DFT results

We ran WC on a neutral missing cobalt atom (next to 11 Co and 1 Cu) in Co8Cu (No. 139) (supercell size: 27 atoms) and found that its density of states within about 0.4 eV of the Fermi level is 1.099 states/eV per atom, its spin polarisation near the Fermi level is -66.27 %, its net spin moment of the cell is 37.69 μB and its largest spin moment on one atom is 1.702 μB.

When a cadmium-for-silver substitution in φ-AgIn2 (No. 140) (25% Cd doping) is calculated with PBEsol, the density of states within about 0.4 eV of the Fermi level is 0.369 states/eV per atom.

When the (110) surface of AuCu2Zn (No. 25) (10.8 Å slab) is calculated with r2SCAN, the work function is 4.87 eV.

When Cd5S4Se (No. 8) is calculated with PBEsol+D3(BJ), the theoretical widest gap near the Fermi level is 0.732 eV and the theoretical gap between filled and empty levels is 0.732 eV.

We ran BEEF-vdW on NpIr2 (No. 227) and found that its density of states within about 0.4 eV of the Fermi level is 2.073 states/eV per atom, its spin polarisation near the Fermi level is 68.47 % and its largest spin moment on one atom is 3.706 μB. When NpIr2 (Fd-3m) is measured, the ordered moment is 0.6 μB (cubic Laves phase (MgCu2 type), for Np, neutron diffraction or Mössbauer).

When ZrTiAs (No. 139) is calculated with r2SCAN, the density of states within about 0.2 eV of the Fermi level is 0.495 states/eV per atom.

We ran SevenNet-0 (machine-learned potential) on a zirconium-for-yttrium substitution (site 1 of 2) in Y3Sc4N7 (No. 166) (1/9 substitution) and found that its substitution energy is -0.38 eV.

We ran DD-r²SCANH on a calcium-for-cadmium substitution in chalcopyrite cadmium germanium phosphide (No. 122) (1/8 substitution) and found that its theoretical widest gap near the Fermi level is 1.627 eV and its theoretical gap between filled and empty levels is 1.627 eV. Measurements on undoped CdGeP2 (I-42d) find a band gap of 1.8 eV.

We ran MS-B86bl on a neutral molybdenum antisite on the selenium site (site 4 of 4) in TaNb2MoSe8 (No. 25) (24-site supercell, all Δμ = 0 relative to the elemental phases) (remark: doubtful: it includes the strain energy of another functional's geometry) and found that its formation energy is 3.97 eV.

When MgPb2Sn2Se5 (No. 44) is calculated with HSE06, the volume is 26.9 Å³/atom.

When nickel(II) chloride (No. 186) is calculated with r²SCAN+rVV10, the net magnetic moment is 0.67 μB/atom.

We ran PBEsol on V3WB8 (No. 191) and found that its transverse speed of sound in a polycrystal is 5.535 km/s and its elastic Debye temperature is 912.6 K.

When the (100) surface of SrMgAg5 (No. 119) (10.8 Å slab) is calculated with r2SCAN, the density of states within about 0.2 eV of the Fermi level is 0.401 states/eV per atom.

When the (11-20) surface of RbTlI2 (R3m) (9.8 Å film) is calculated with TASK, the electron affinity is 0.50 eV.

We ran WC on Mn substituting for Zn in Ba2ZnO3 (C2/c) (1 in 4) and found that its net spin moment of the cell is 5 μB.

When a neutral missing antimony atom in Sc3Sb2S (No. 164) (24-site supercell, all Δμ = 0 relative to the elemental phases) is calculated with mBEEF (remark: doubtful: it includes the strain energy of another functional's geometry), the formation energy is 2.84 eV.

When the (100) surface of ScGeSe (No. 129) (9.2 Å slab) is calculated with N12 (remark: doubtful: it includes the strain energy of another functional's geometry), the surface energy is 1.09 J/m2.

When the (110) surface of Nb5S2 (No. 139) (4.7 Å slab) is calculated with MACE-MPA-0 (machine-learned potential), the surface energy is 1.37 J/m2.

We ran r²SCAN+rVV10 on the (110) surface of PtNi2CuAl4 (No. 99) (10.3 Å slab) and found that its density of states within about 0.2 eV of the Fermi level is 0.352 states/eV per atom.

When Ag2MnSiS4 (I-42m) is calculated with HSE06, the theoretical band gap is 2.37 eV.

When MgCd3Ir4Rh4Al4 (No. 215) is calculated with r2SCAN, the volume is 14.7 Å³/atom.

When PbZn2CdSSe3 (Pmm2) is calculated with PBEsol, the volume is 26.4 Å³/atom.

When the (100) surface of vanadium(III) oxyfluoride (No. 92) (9.2 Å slab) is calculated with HISS (remark: doubtful: it includes the strain energy of another functional's geometry), the surface energy is 1.17 J/m2.

We ran HSEsol on a neutral missing indium atom (site 1 of 2) in ScIn4GaN6 (No. 143) (supercell size: 36 atoms) and found that its theoretical widest gap near the Fermi level is 1.127 eV, its theoretical gap between filled and empty levels is 1.127 eV, its net spin moment of the cell is 3 μB and its largest spin moment on one atom is 0.754 μB.

We ran r2SCAN on Ba2MgF6 (P-3m1) and found that its theoretical widest gap near the Fermi level is 8.220 eV and its theoretical gap between filled and empty levels is 8.220 eV.

When the (001) surface of Ti4In2C (No. 141) (19.1 Å slab) is calculated with r2SCAN, the mean distance to the nearest neighbour is 2.338 Å, the distance between the film's outermost nuclei is 17.20 Å and the shortest distance between two atoms is 2.057 Å.

When tin(II) sulfide (No. 19) is calculated with WC, the theoretical band gap is 1.03 eV. When SnS (Pnma) is measured, the band gap is 1.06 eV (single crystal, 300 K, indirect, XPS and IPES).

We ran PBEsol on an arsenic-for-nitrogen substitution in Ba4N2F (No. 166) (1/8 substitution) and found that its substitution energy is 0.11 eV.

When Ni4AgS8 (No. 216) is calculated with r2SCAN, the lattice constant a is 9.651 Å, the density is 4.427 g/cm³, the mean distance to the nearest neighbour is 2.278 Å and the shortest distance between two atoms is 2.262 Å.

When the (101) surface of Y5Sn3 (No. 140) (10.8 Å slab) is calculated with r2SCAN, the theoretical band gap is 0.00 eV.

We ran HSE06 on Zn substituting for In in InCoF6 (R-3) (1 in 4) and found that its density of states within about 0.4 eV of the Fermi level is 0.018 states/eV per atom, its net spin moment of the cell is 17 μB and its largest spin moment on one atom is 3.625 μB.

When a bromine-for-tellurium substitution (site 1 of 2) in Cu2CdGeSTe3 (No. 8) (1/12 substitution) is calculated with r2SCAN, the substitution energy is 0.06 eV.